Ga1 Pt2 Sc3 [Immm, orthorhombic], -1% (010) biaxial strain | r²SCAN | a-axis length: 3.517 Å | b-axis lattice constant: 4.375 Å | lattice parameter c: 14.53 Å | D$_{calc}$: 8.835 g/cm3 | mean distance to the closest neighbouring atom: 2.704 Å | shortest Ga–neighbor distance in the first coordination shell: 2.807 Å
InS [Fm-3m], at 1.5 GPa | r²SCAN | a-axis length: 5.597 Å | D$_{calc}$: 5.564 g/cm3 | mean distance to the closest neighbouring atom: 2.798 Å [experimental value: InS (Pnnm) at ambient pressure: density 5.18 g/cm³]
Mg1 Pb1 S2 [I$\bar{4}$2d, tetragonal] | HSE06 | a-axis length: 6.253 Å | lattice parameter c: 11.62 Å | D$_{calc}$: 4.321 g/cm3 | mean distance to the closest neighbouring atom: 2.560 Å
C15 ZrCr$_2$ [Fd$\bar{3}$m, cubic], -1.5% (111) biaxial strain | r²SCAN | a-axis length: 7.063 Å | D$_{calc}$: 7.365 g/cm3 | mean distance to the closest neighbouring atom: 2.622 Å | shortest Zr–neighbor distance in the first coordination shell: 2.900 Å | maximum first-shell bond length around zirconium: 3.113 Å | ε$_{zz}$ (z normal to the (111) plane): 1.704 % [experimental value: unstrained ZrCr2 (phase not stated): density 6.8 g/cm³; unstrained ZrCr2 (C15, Fd-3m): a = 7.205 Å]
Al2 La1 Pd2 [P4/nmm, tetragonal], +1.5% (001) biaxial strain | PBEsol | a-axis length: 4.454 Å | lattice parameter c: 9.782 Å | D$_{calc}$: 6.943 g/cm3 | mean distance to the closest neighbouring atom: 2.656 Å | shortest Al–neighbor distance in the first coordination shell: 2.470 Å | maximum first-shell bond length around aluminum: 2.546 Å [experimental value: unstrained Al2 La1 Pd2 (tetragonal CaBe2Ge2 type, P4/nmm): a = 4.439, c = 9.915 Å (powder X-ray diffraction)]
Pt1 Rh1 V4 [F$\bar{4}$3m, cubic] | r²SCAN | a-axis length: 6.844 Å | D$_{calc}$: 10.39 g/cm3 | mean distance to the closest neighbouring atom: 2.554 Å | shortest Rh–neighbor distance in the first coordination shell: 2.837 Å | maximum first-shell bond length around rhodium: 2.964 Å
Au1 Ba2 Co1 N1 [P4/mmm, tetragonal] | r²SCAN | a-axis length: 5.747 Å | lattice parameter c: 3.537 Å | D$_{calc}$: 7.741 g/cm3 | mean distance to the closest neighbouring atom: 2.532 Å | shortest N–neighbor distance in the first coordination shell: 1.769 Å | maximum first-shell bond length around nitrogen: 1.769 Å
Ag2 In1 Sb1 Se4 [I$\bar{4}$m2, tetragonal], -1% (001) biaxial strain | r²SCAN | a-axis length: 5.599 Å | lattice parameter c: 11.65 Å | D$_{calc}$: 6.984 g/cm3 | mean distance to the closest neighbouring atom: 2.800 Å | shortest Ag–neighbor distance in the first coordination shell: 2.800 Å | maximum first-shell bond length around silver: 3.018 Å
Ca2 N3 Nb1 [C2/c, monoclinic], -1% (010) biaxial strain | r²SCAN | a-axis length: 5.853 Å | b-axis lattice constant: 10.71 Å | lattice parameter c: 11.91 Å | D$_{calc}$: 3.835 g/cm3 | mean distance to the closest neighbouring atom: 2.070 Å | shortest Nb–neighbor distance in the first coordination shell: 1.872 Å
Co1 Pt2 Si3 Ti3 [P3m1, trigonal] | r²SCAN | a-axis length: 3.997 Å | lattice parameter c: 10.60 Å | D$_{calc}$: 7.667 g/cm3 | mean distance to the closest neighbouring atom: 2.463 Å | shortest Co–neighbor distance in the first coordination shell: 2.419 Å | maximum first-shell bond length around cobalt: 2.726 Å
Au6 In1 Sr2 [Fm$\bar{3}$m, cubic], under 0.5 GPa | r²SCAN | a-axis length: 9.493 Å | D$_{calc}$: 11.43 g/cm3 | mean distance to the closest neighbouring atom: 2.858 Å | shortest Au–neighbor distance in the first coordination shell: 2.711 Å | maximum first-shell bond length around gold: 2.879 Å | ΔV/V: -0.694 %
CrV2CN2 [Fmmm], +0.5% biaxial strain in the (001) plane | PBEsol | a-axis length: 4.085 Å | b-axis lattice constant: 4.088 Å | lattice parameter c: 12.31 Å | D$_{calc}$: 6.264 g/cm3 | mean distance to the closest neighbouring atom: 1.982 Å | shortest V–neighbor distance in the first coordination shell: 1.919 Å
ordered Cs$_{0.5}$K$_{0.5}$TiO$_6$I [C2, monoclinic], +0.8% (001) biaxial strain | HSE06 | a-axis length: 14.00 Å | b-axis lattice constant: 9.020 Å | lattice parameter c: 5.138 Å | D$_{calc}$: 3.940 g/cm3 | mean distance to the closest neighbouring atom: 1.999 Å | shortest K–neighbor distance in the first coordination shell: 2.935 Å
S4 Se2 V1 Zr2 [P3m1, trigonal], under 2 GPa | r2SCAN+D3(BJ) | a-axis length: 3.468 Å | lattice parameter c: 18.42 Å | D$_{calc}$: 4.497 g/cm3 | mean distance to the closest neighbouring atom: 2.541 Å | shortest Zr–neighbor distance in the first coordination shell: 2.547 Å | maximum first-shell bond length around zirconium: 2.553 Å
PbO2 [Pnma], -0.75% biaxial strain in the (010) plane | r²SCAN | a-axis length: 8.040 Å | b-axis lattice constant: 3.543 Å | lattice parameter c: 5.600 Å | D$_{calc}$: 9.960 g/cm3 | mean distance to the closest neighbouring atom: 2.211 Å | shortest Pb–neighbor distance in the first coordination shell: 2.207 Å [experimental value: unstrained PbO2 (P42/mnm): density 9.4 g/cm³ (298 K)]
Ga1 Si1 Zr4 [I422, tetragonal], under 1.5 GPa | r²SCAN | a-axis length: 6.633 Å | lattice parameter c: 5.356 Å | D$_{calc}$: 6.520 g/cm3 | mean distance to the closest neighbouring atom: 2.788 Å | shortest Si–neighbor distance in the first coordination shell: 2.678 Å | maximum first-shell bond length around silicon: 2.843 Å
tetragonal Mo$_5$Si$_3$ [I4/mcm, tetragonal], [110] axis strained uniaxially by +1.5% | r²SCAN | a-axis length: 9.703 Å | lattice parameter c: 4.877 Å | D$_{calc}$: 8.160 g/cm3 | mean distance to the closest neighbouring atom: 2.515 Å | shortest Mo–neighbor distance in the first coordination shell: 2.438 Å | maximum first-shell bond length around molybdenum: 3.276 Å [experimental value: unstrained Mo5Si3 (D8m, I4/mcm): density 8.2 g/cm³; unstrained Mo5Si3 (tI32, I4/mcm): a = 9.62 Å]
ordered Hf$_{0.5}$Zr$_{0.5}$I$_2$Cl [C2, monoclinic], -1% (001) biaxial strain | r2SCAN+D3(BJ) | a-axis length: 7.211 Å | b-axis lattice constant: 12.27 Å | lattice parameter c: 6.294 Å | D$_{calc}$: 5.057 g/cm3 | mean distance to the closest neighbouring atom: 2.704 Å | shortest Hf–neighbor distance in the first coordination shell: 2.514 Å
ordered Pt$_2$CuIn$_{0.5}$Ga$_{0.5}$ [I4/mmm, tetragonal] | r²SCAN | a-axis length: 5.666 Å | lattice parameter c: 7.362 Å | D$_{calc}$: 15.35 g/cm3 | mean distance to the closest neighbouring atom: 2.720 Å
Nb4 Ta5 [Fmmm, orthorhombic], [010] axis strained uniaxially by -2.25% | r²SCAN | a-axis length: 4.708 Å | b-axis lattice constant: 9.693 Å | lattice parameter c: 14.14 Å | D$_{calc}$: 13.13 g/cm3 | mean distance to the closest neighbouring atom: 2.840 Å | shortest Ta–neighbor distance in the first coordination shell: 2.840 Å
Co1 Ni1 Pt2 Sc4 [R$\bar{3}$m, rhombohedral], under 8 GPa | r²SCAN | a-axis length: 4.469 Å | lattice parameter c: 21.90 Å | D$_{calc}$: 9.043 g/cm3 | mean distance to the closest neighbouring atom: 2.725 Å | mean distance between the cobalt site and the 8 closest atoms: 2.731 Å
Ca1 Ga1 Ir2 Y1 [Imm2, orthorhombic] | r²SCAN | a-axis length: 4.040 Å | b-axis lattice constant: 5.772 Å | lattice parameter c: 8.645 Å | D$_{calc}$: 9.608 g/cm3 | mean distance to the closest neighbouring atom: 2.715 Å
Ag1 Cu5 Ni2 [Pmm2, orthorhombic] | r²SCAN | a-axis length: 2.599 Å | b-axis lattice constant: 3.484 Å | lattice parameter c: 10.51 Å | D$_{calc}$: 9.480 g/cm3 | mean distance to the closest neighbouring atom: 2.498 Å | shortest Ag–neighbor distance in the first coordination shell: 2.599 Å
C$_4$H$_{10}$Se [P1, triclinic] | r2SCAN+D3(BJ) (remark: doubtful) | a-axis length: 4.988 Å | lattice parameter c: 10.57 Å
Al2 Ca2 Te5 [P$\bar{3}$m1, trigonal], -0.8% (0001) biaxial strain | HSE06+D3 | a-axis length: 4.294 Å | lattice parameter c: 18.39 Å | D$_{calc}$: 4.367 g/cm3 | mean distance to the closest neighbouring atom: 2.745 Å | shortest Te–neighbor distance in the first coordination shell: 2.498 Å | maximum first-shell bond length around tellurium: 3.126 Å
Gd1 La3 O1 [P4/mmm, tetragonal] | PBEsol | a-axis length: 5.089 Å | lattice parameter c: 5.077 Å | D$_{calc}$: 7.452 g/cm3 | mean distance to the closest neighbouring atom: 2.752 Å
C$_2$H$_7$NS [Cc, monoclinic] | HSE06+D3 | a-axis length: 5.168 Å | lattice parameter c: 8.779 Å | D$_{calc}$: 1.241 g/cm3 | mean distance to the closest neighbouring atom: 1.141 Å | β angle of the conventional unit cell: 100.5 deg | shortest C–neighbor distance in the first coordination shell: 1.091 Å [experimental value: a = 5.187, b = 9.311, c = 8.847 Å (193 K, X-ray diffraction, on the paper's own axes)]
Se3 Sn5 Te4 Zn2 [Imm2, orthorhombic] | PBEsol | a-axis length: 4.169 Å | b-axis lattice constant: 6.080 Å | lattice parameter c: 29.53 Å | D$_{calc}$: 6.530 g/cm3 | mean distance to the closest neighbouring atom: 2.892 Å
Ag5 F2 O4 P1 [Amm2, orthorhombic], [100] axis strained uniaxially by -1.5% | HSE06 | a-axis length: 6.707 Å | b-axis lattice constant: 9.256 Å | lattice parameter c: 5.624 Å | D$_{calc}$: 6.395 g/cm3 | mean distance to the closest neighbouring atom: 1.990 Å | shortest F–neighbor distance in the first coordination shell: 2.320 Å
Co5 Cu2 Ru1 [P$\bar{6}$m2, hexagonal] | PBEsol | a-axis length: 2.511 Å | lattice parameter c: 16.39 Å | D$_{calc}$: 9.700 g/cm3 | mean distance to the closest neighbouring atom: 2.454 Å | shortest Co–neighbor distance in the first coordination shell: 2.412 Å | maximum first-shell bond length around cobalt: 2.533 Å
Fe2 Ni3 Pt2 [Cmmm, orthorhombic] | PBEsol | a-axis length: 3.842 Å | b-axis lattice constant: 17.20 Å | lattice parameter c: 2.592 Å | D$_{calc}$: 13.15 g/cm3 | mean distance to the closest neighbouring atom: 2.426 Å | shortest Pt–neighbor distance in the first coordination shell: 2.524 Å
InSbSTe2 [Imm2] | PBEsol | a-axis length: 4.147 Å | b-axis lattice constant: 6.051 Å | lattice parameter c: 21.90 Å | D$_{calc}$: 6.331 g/cm3 | mean distance to the closest neighbouring atom: 2.889 Å